Computed values

Sr2ScReO6 (Fm-3m), +0.75% biaxial strain in the (001) plane by DFT-r2SCAN (remark: doubtful) -> DOS spin polarization near EF 99.40 %, largest local spin magnetic moment μ_spin 1.558 μ_B
rubidium tribromoplumbate (Pm3̄m), in the unit cell of RbCdBr₃ by DFT-r2SCAN -> hole eff. mass (directional harmonic avg.) 0.063 m₀
RbMgF3 (Pm-3m), on the lattice of KMgF3 by DFT (LDA) -> Poisson's ratio (Hill) 0.261, longitudinal wave velocity of the polycrystalline aggregate 6.613 km/s, S-wave velocity of the polycrystalline material 3.759 km/s, elastic Debye temperature θD 543.5 K
A15 GaMo₃, +2% (001) biaxial strain, out-of-plane dimension fixed by PET-MAD-S 1.6 (machine-learned potential) -> strain energy Es 17.02 meV atom⁻¹, avg. in-plane stress (+ = tension) 9.091 GPa
ilmenite magnesium metastannate by GW (G₀W₀@PBE) -> computed E_gap 4.3 eV [experimental value: MgSnO3 (phase not stated): optical gap 3.38 eV (film, direct allowed, spray-deposited from 1:1 Mg:Sn solution, annealed at 500 C, Tauc plot)]
SnSeTe, sheet by DFT-PBEsol -> mean nearest-neighbour (NN) spacing 2.798 Å, thickness excluding van der Waals radii 3.390 Å, cell length a 3.913 Å, mean bond length between the Sn site and its 6 nearest neighbours 2.827 Å
As₂BaPdZn (C2/m), +0.8% equibiaxial strain in (001) by DFT-PBE -> maximum first-shell bond length around arsenic 2.646 Å, strain component in the direction normal to (001) -0.468 %
Ba₂F₆Sr (P3̄m1), shear strain of +3.38% between the [0001] and [112̄0] directions by DFT-r2SCAN (remark: doubtful: it includes the strain energy of another functional's geometry) -> strain energy Es 1.916 meV atom⁻¹
C₃Ge₂Pb, isolated sheet, under an in-plane biaxial strain of +2.4% by RPBE -> density of states within about 0.2 eV of the Fermi energy 0.152 states/eV per atom
Mn6RuPtN2 (P4/mmm), +1.5% biaxial strain in the (001) plane by DFT-PBEsol (remark: doubtful) -> strain component in the direction normal to (001) -0.834 %
CoPd (P6̄m2), +1.5% [0001] uniaxial strain by DFT-r2SCAN -> computed E_gap 0.0 eV [experimental value: unstrained Pd0.5Co0.5 (alloy): band gap 0 eV (metallic, no gap)]
Al₃Ti₂ (R3̄m) by DFT-PBEsol -> wavenumber of the lowest-lying optical phonon at the Brillouin zone centre (negative if imaginary) 45.67 cm⁻¹
ScInN2 (R-3m) by PW91 (remark: without LO-TO splitting) -> highest phonon wavenumber at q = 0 (without LO–TO splitting) 564 cm⁻¹
SSeSn, isolated sheet, under an in-plane biaxial strain of +1.5% by DFT-PBE (remark: doubtful) -> hole eff. mass (directional harmonic avg.) 0.983 m₀
AsGa₂In₂Sb₃ (Pmm2) by PBE+D3(BJ) (remark: doubtful: it includes the strain energy of another functional's geometry) -> formation energy -0.1 eV/atom
GeSn (I4̄m2), +1.6% equibiaxial strain in (001) by DFT-r2SCAN -> V/N 29 Å³ per atom
NbNi9In2 (P4/mmm) by DFT-PBEsol -> ρ 9.611 g/cm3, mean nearest-neighbour (NN) spacing 2.559 Å, cell length a 3.660 Å, cell length c 10.97 Å, mean bond length between the In site and its 12 nearest neighbours 2.607 Å
GaSi₃Zr₂ (C2/m) by PET-OMat-S (machine-learned potential) -> K0 114 GPa
delta1-molybdenum mononitride by DFT-PBE -> V/N 10 Å³ per atom [experimental value: MoN (P63mc): volume 10.01 Å³/atom (diffraction)]
ferroelectric LiTaO3 (R3c) by DFT-PBE (remark: doubtful: it includes the strain energy of another functional's geometry) -> formation energy -2.7 eV/atom [experimental value: formation enthalpy -1416 kJ/mol (rhombohedral, powder, 298 K, oxide melt solution calorimetry with thermochemical cycle)]
NaSn₃ (Pm3̄m) by MACE-MPA-0 (machine-learned potential) (remark: without LO-TO splitting) -> highest phonon wavenumber at q = 0 (without LO–TO splitting) 151 cm⁻¹
boron antimonide, isolated sheet by DFT-PBEsol -> vacuum work function 3.9 eV
Bi₅PSe₃Te₃ (P3m1) by rVV10 -> ρ 7.381 g/cm3, mean nearest-neighbour (NN) spacing 3.020 Å, cell length a 4.319 Å, cell length c 23.62 Å, mean bond length between the P site and its 3 nearest neighbours 2.824 Å
4H-stannic sulfide by DFT (LDA) -> computed lowest direct band-gap energy E_dir 1.251 eV [experimental value: SnS2 (CdI2 type, P-3m1): smallest direct gap 2.88 eV (single crystal, forbidden direct transitions, optical absorption)]